| Compound | Space group | Case | Functional | Remark | Result | lab value |
|---|---|---|---|---|---|---|
| InAlP₂ | P4̄m2, #115 | In_Al× defect, calculated in a cell of 32 atoms | DFT-PBE | - | calculated widest gap near the Fermi level 1.636 eV; calculated gap between filled and empty levels 1.636 eV | Al0.5In0.5P (alloy, F-43m): smallest direct gap 2.69 eV (film, 5 K) |
| CrO3 | Ama2 | P substituting for O (site 3 of 3), under -1.2% of biaxial strain in the (001) plane, 16.7% P | LDA+U | - | calculated widest gap near the Fermi level 0.385 eV; calculated gap between filled and empty levels 0.247 eV | undoped CrO3 (Ama2): optical gap 2.0 eV |
| ScAlN₂ | R3̄m, #166 | Ge_Al defect, site fraction 1/7 | DFT (LDA) | - | calculated widest gap near the Fermi level 0.774 eV; calculated gap between filled and empty levels 0.000 eV | - |
| GaAlN2 | P3m1 | - | DFT-HSE06 | - | calculated widest gap near the Fermi level 3.935 eV; calculated gap between filled and empty levels 3.935 eV | - |
| La2YLuO6 | Pm | N substituting for O (next to 2 La, 2 Lu and 1 Y), 1 in 24 | DFT-PBEsol | - | calculated widest gap near the Fermi level 2.574 eV; calculated gap between filled and empty levels 0.481 eV | - |
| Sr2ScVO6 | I4/m | neutral O vacancy (6-fold site), 30-atom cell | DFT-PBEsol | - | calculated widest gap near the Fermi level 1.476 eV; calculated gap between filled and empty levels 0.000 eV | - |
| Li3BiS3 | R3c | Pb substituting for Bi, 12.5% Pb | HSEsol | - | calculated widest gap near the Fermi level 2.297 eV; calculated gap between filled and empty levels 0.648 eV; largest spin moment on one atom 0.185 μB | - |
| Ba₂HfZrO₆ | P4/mmm, #123 | P_O defect (next to 2 Zr), site fraction 1/18 | HSE06@PBE | - | calculated widest gap near the Fermi level 2.022 eV; calculated gap between filled and empty levels 1.119 eV; net spin moment of the cell 1 μB; largest spin moment on one atom 0.255 μB | - |
| tin(IV) sulfide | - | S_Sn× defect in a sheet, calculated in a cell of 36 atoms | DFT-HSE06 | - | calculated widest gap near the Fermi level 2.112 eV; calculated gap between filled and empty levels 2.112 eV | - |
| 3C-silicon carbide | - | N_C defect, site fraction 1/27 | DFT-HSE06 | - | calculated widest gap near the Fermi level 2.182 eV; calculated gap between filled and empty levels 0.000 eV | undoped SiC (beta, F-43m): band gap 2.4 eV |
| cubic strontium titanium oxide | Pm3̄m, #221 | V_Sr× defect, calculated in a cell of 35 atoms | DFT-PBEsol | doubtful: the moment doesn't fit the electron count, so bands are partly filled on this k-mesh | calculated widest gap near the Fermi level 1.895 eV; calculated gap between filled and empty levels 0.000 eV | undoped SrTiO3 (Pm-3m): band gap 3.2 eV (powder, photoelectrochemical photocurrent spectrum) |
| Ga₃AlN₄ | P3m1, #156 | Cd_Al defect, biaxial ε∥ = +3% on (0001), doping level 1/4 | PBE0 | doubtful: the moment doesn't fit the electron count, so bands are partly filled on this k-mesh | calculated widest gap near the Fermi level 2.525 eV; calculated gap between filled and empty levels 0.000 eV; net spin moment of the cell 0.505 μB; largest spin moment on one atom 0.118 μB | Al0.25Ga0.75N (alloy): optical gap 4.2 eV (film, nanostructure, 10 K, approximate absorption edge, waveguide layer in GaN quantum dot heterostructure, photoluminescence excitation) |
| wurtzite aluminium phosphide | - | - | HSE06@PBE | - | calculated widest gap near the Fermi level 2.671 eV; calculated gap between filled and empty levels 2.671 eV | AlP (F-43m): band gap 2.45 eV (300 K, indirect) |
| Al₃NPAs | Imm2, #44 | Asᵢ× defect, calculated in a cell of 30 atoms | DFT-PBEsol | - | calculated widest gap near the Fermi level 0.559 eV; calculated gap between filled and empty levels 0.000 eV | - |
| silicon dioxide | P2₁3, #198 | V_Si× defect (site 1 of 2), calculated in a cell of 24 atoms | DFT-HSE06 | - | calculated widest gap near the Fermi level 3.684 eV; calculated gap between filled and empty levels 2.547 eV; net spin moment of the cell 4 μB; largest spin moment on one atom 0.752 μB | undoped SiO2 (phase not stated): band gap 9.0 eV (300 K) |
| Ga₃AlO₆ | R3, #146 | - | DFT (LDA) | - | calculated widest gap near the Fermi level 3.441 eV; calculated gap between filled and empty levels 3.441 eV | Al0.5Ga1.5O3 (alloy, monoclinic beta, C2/m): band gap 5.15 eV (film, XPS energy loss onset) |